First-principles data

| compound | space group | functional | result | lab value |
|---|---|---|---|---|
| SnMgNa5Sb | P-6m2 | HSE06 | calculated direct band gap 0.58 eV | - |
| InAuTi | F-43m | HSE06 | calculated direct band gap 1.16 eV | - |
| beta2-ThNa2F6 | - | HSE06 | calculated direct band gap 9.23 eV | - |
| AuAgCs2O2 | Fmmm | HSE06 | calculated direct band gap 2.62 eV | - |
| Sr2CuSe2O6Cl2 | P21/c | r²SCAN | calculated direct band gap 1.54 eV | - |
| CdCsAs | P4/nmm | HSE06 | calculated direct band gap 0.89 eV | - |
| BiCaO2Br | P21/m | HSE06 | calculated direct band gap 4.88 eV; calculated band gap including spin-orbit coupling 4.18 eV | - |
| europium orthoniobate | C2/c | HSE06 | calculated direct band gap 3.33 eV; mass density 6.72 g cm⁻³ | optical gap 4.73 eV (from a fit that allows for excitons, at an unstated temperature, by diffuse reflectance, on a powder) |
| MoO5P | P4/n | r2SCAN+rVV10 | calculated direct band gap 1.34 eV | - |
| POCl5 | Pc | r2SCAN+D4 | calculated direct band gap 3.39 eV | - |
| RuPaSb | F-43m | HSE06 | calculated direct band gap 1.05 eV | - |
| V2CaF6 | Fddd | r²SCAN | calculated direct band gap 2.46 eV | - |
| Li5GeN3 | Imm2 | r²SCAN | calculated direct band gap 2.29 eV | - |
| CdPbO3 | R-3 | HSE06 | calculated direct band gap 1.17 eV | - |
| Nb2Mn2Ba4O11 | C2/m | r2SCAN+U | calculated direct band gap 1.21 eV | - |
| K3Sr2Y3Se8 | Pm | HSE06 | calculated direct band gap 2.09 eV | - |